{"compound": "KLi2Cu3P2", "space_group": "R-3m", "method": "DFT-r2SCAN", "V/N [Å³/atom]": 17.5}
{"compound": "TiGe2O6", "space_group": "R3", "method": "DFT-HSE06", "calculated band gap [eV]": 4.50}
{"compound": "Co2BeSi", "space_group": "Fm-3m", "method": "a learned potential, at 300 K with vibrations, on a structure that the potential relaxed and DFT didn't", "volume at 300 K from a machine-learned potential including vibrational effects [Å³/atom]": 9.56}
{"compound": "Cs4PtAu3", "space_group": "P-3m1", "method": "r2SCAN+rVV10", "V/N [Å³/atom]": 37.5}
{"compound": "iridium diarsenide (IrAs2)", "space_group": "Fm-3m", "method": "DFT-r2SCAN", "V/N [Å³/atom]": 17.8, "measured": "IrAs2 (P21/c): volume = 17.34 Å³/atom (diffraction)"}
{"compound": "ScHf3Ni2", "space_group": "Fmm2", "method": "DFT-r2SCAN", "net spin moment [μB per atom]": 0.00}
{"compound": "CsAlAs2O7", "space_group": "P21/c", "method": "r2SCAN+rVV10", "enthalpy of formation [eV/atom]": -2.01}
{"compound": "NaAuTe", "space_group": "Cmme", "method": "DFT-r2SCAN", "ion-clamped dielectric constant": 6.31, "lowest optical phonon frequency at Γ [cm^-1]": 37, "highest zone-centre vibrational frequency including the LO shift [cm^-1]": 205}
{"compound": "Y4NiCu3Si4", "space_group": "Pmm2", "method": "DFT-r2SCAN", "calculated band gap [eV]": 0.00}
{"compound": "NaHfF5", "space_group": "Pnma", "method": "DFT-r2SCAN", "enthalpy of formation [eV/atom]": -3.81}
{"compound": "thallium arsenic selenide (Tl3AsSe3)", "space_group": "R3m", "method": "r2SCAN+rVV10", "V/N [Å³/atom]": 28.8, "measured": "volume = 28.50 Å³/atom (diffraction)"}
{"compound": "IrGeP", "space_group": "Pmn21", "method": "DFT-HSE06", "calculated band gap [eV]": 0.48}
{"compound": "Na3Cd2TaO6", "space_group": "C2/m", "method": "DFT-r2SCAN", "mass density [g/cm3]": 6.31, "energy relative to the most stable decomposition products [meV per atom]": 38, "cohesive energy (E_coh) [eV/atom]": 4.59}
{"compound": "BaAu2GeSe4", "space_group": "I222", "method": "DFT-PBE", "net spin moment [μB per atom]": 0.00}
{"compound": "yttrium chloride (YCl3)", "space_group": "P63/m", "method": "r2SCAN+rVV10", "V/N [Å³/atom]": 23.5, "measured": "YCl3 (C2/m): volume = 31.05 Å³/atom (diffraction)"}
{"compound": "actinium bromide (AcBr3)", "space_group": "Cmcm", "method": "r2SCAN+rVV10", "net spin moment [μB per atom]": 0.00}